{"formula": "CoY4Ge8", "sg": "Cm", "xc": "DFT (r2SCAN)", "mean atomic volume [A^3/atom]": 20.1}
{"formula": "CrVO4-type VPO4", "sg": "Cmcm", "xc": "r²SCAN+U", "mean atomic volume [A^3/atom]": 10.8, "experiment": "volume 10.65 Å³/atom (diffraction)"}